{"formula": "SrSmAlO4", "sg": "I4mm", "xc": "Boltzmann equation in r2SCAN", "ratio of coherence conductivity κ_c to total lattice thermal conductivity κ_L at room temperature (BTE with the r2SCAN functional) [%]": 5.94, "κ_L anisotropy (max/min) at room temperature from the r²SCAN phonon BTE": 1.28, "lowest directional κ_L at room temperature (r2SCAN) [W m-1 K-1]": 6.03, "mean fractional phonon linewidth at room temperature from r²SCAN Boltzmann transport calculations [%]": 3.32, "κ_l,avg (300 K, phonon BTE, r2SCAN) [W m-1 K-1]": 7.14}
{"formula": "CuP2", "sg": "P2_1/c", "xc": "Boltzmann equation in r2SCAN", "ratio of coherence conductivity κ_c to total lattice thermal conductivity κ_L at room temperature (BTE with the r2SCAN functional) [%]": 6.09, "κ_L anisotropy (max/min) at room temperature from the r²SCAN phonon BTE": 1.33, "lowest directional κ_L at room temperature (r2SCAN, phonon BTE) [W m-1 K-1]": 2.52, "mean fractional phonon linewidth at room temperature from r²SCAN Boltzmann transport calculations [%]": 3.14, "average lattice thermal conductivity at room temperature (r2SCAN) [W m-1 K-1]": 2.84, "measured": "thermal conductivity = 3.57 W/(m K) (single crystal, along a, 300 K, less the electrons' part, steady-state comparative method)"}
{"formula": "ilmenite-type LiAsO3", "xc": "Boltzmann equation in r2SCAN", "ratio of coherence conductivity κ_c to total lattice thermal conductivity κ_L at room temperature (BTE with the r2SCAN functional) [%]": 1.95, "κ_L anisotropy (max/min) at room temperature from the r²SCAN phonon BTE": 3.91, "lowest directional κ_L at room temperature (r2SCAN) [W m-1 K-1]": 7.30, "mean fractional phonon linewidth at room temperature from r²SCAN Boltzmann transport calculations [%]": 1.50, "κ_l,avg (300 K, phonon BTE, r2SCAN) [W m-1 K-1]": 21.47}
{"formula": "Be2Ge2As3P", "sg": "C2", "xc": "Boltzmann equation in r2SCAN", "ratio of coherence conductivity κ_c to total lattice thermal conductivity κ_L at room temperature (BTE with the r2SCAN functional) [%]": 0.09, "κ_L anisotropy (max/min) at room temperature from the r²SCAN phonon BTE": 1.03, "lowest directional κ_L at room temperature (r2SCAN, phonon BTE) [W m-1 K-1]": 40.43, "mean phonon Γ/ω (r2SCAN, 300 K) [%]": 0.3, "κ_l,avg (300 K, phonon BTE, r2SCAN) [W m-1 K-1]": 41.28}